Compound & Space group & System & Functional & Calculated E_gap [eV] & experimental value \\
\hline
aluminum arsenite & P3̄1m, No. 162 & - & HSE06 & 5.31 & - \\
wurtz-kesterite Ag₂CdS₄Sn & - & - & r2SCAN+rVV10 & 0.89 & - \\
Cl₂Cr₄Cu₂Se₅Te & P2₁, No. 4 & - & r²SCAN & 0.50 & - \\
As₂Os₃P₄ & Pnnm, No. 58 & - & DD-r2SCANH with spin-orbit coupling & 1.02 & - \\
Pa3Sb4 & I-43d & - & PBEsol & 0.00 & - \\
AgBiOS & P4/nmm, No. 129 & - & DD-r2SCANH with spin-orbit coupling & 1.23 & band gap 1.5 eV (tetragonal ZrSiCuAs type, powder, diffuse reflectance UV-Vis) \\
F₆KPdRh & P4mm, No. 99 & - & HSE06 & 0.00 & - \\
BiCaRb & P4/nmm, No. 129 & start: r²SCAN & GW (G₀W₀@r2SCAN) & 1.94 & - \\